First-principles data

Crystal & Space group & Case & Method & Result & observed \\
\hline
AlNiCoFe & F4̄3m & neutral aluminum on the nickel site (AlNi), 32-atom supercell, elemental reference states & r2SCAN & ΔEf 0.87 eV & - \\
InRu₄Hf₅(101) surface & P4/mmm & d_slab = 9.4 Å & MS-PBEl & electronic density of states near the Fermi level (within about 0.2 eV) 0.703 states/eV per atom & - \\
InAg₂Au₆ & C2/m & - & SevenNet-l3i5 (machine-learned potential) & formation energy per atom -0.08 eV per atom & - \\
YAlSi & - & (110) film, about 7 Å thick (on the ordered crystal's own axes) & PBEsol & electron work function 3.96 eV & - \\
SnSc₂Se & R3̄m & - & PBEsol & electronic density of states near the Fermi level (within about 0.4 eV) 0.667 states/eV per atom & - \\
NbHf₃CN₂ & I4mm & - & r2SCAN & length of lattice vector a 4.511 angstrom; lattice parameter c 9.099 angstrom; mass per unit volume 11.99 g/cm³; average distance from each atom to its closest neighbor 2.209 angstrom; closest atom–atom distance 2.143 angstrom & - \\
α-PtTi & - & zirconium substituting for titanium (ZrTi), 25% Zr-doped & r2SCAN & length of lattice vector a 4.672 angstrom; b lattice parameter 2.800 angstrom; lattice parameter c 4.945 angstrom; mean dopant-site bond length (CN = 12) 2.865 angstrom; change in average atomic volume 4.670 % & - \\
hexagonal SnMn₃ & P6₃/mmc & - & LDA & electronic density of states near the Fermi level (within about 0.4 eV) 0.974 states/eV per atom; DOS spin polarization near EF -40.83 %; maximum local spin moment 3.594 Bohr magnetons & ordered moment = 3 μB (hexagonal, AB-stacked breathing kagome, for Mn, neutron diffraction) \\
Al₂Co₃Ti₂(112̄0) surface & R3m & d_slab = 4.1 Å & PBEsol+DMFT & largest screened d-shell local moment in the paramagnetic phase 1.047 Bohr magnetons; highest instantaneous on-site magnetic moment of the d electrons 1.693 Bohr magnetons; quasiparticle mass renormalization 2.497 & - \\
1T-NbS2 & P-3m1 & - & HSE03 & electronic density of states near the Fermi level (within about 0.4 eV) 0.472 states/eV per atom & - \\
Ca₄Sr₄SiGe₃ & I4mm & - & r2SCAN & K0 34 GPa & - \\
Ni₂Li₃NaK₂O₄ & C222 & - & HISS & volume 13.7 Å³ per atom & - \\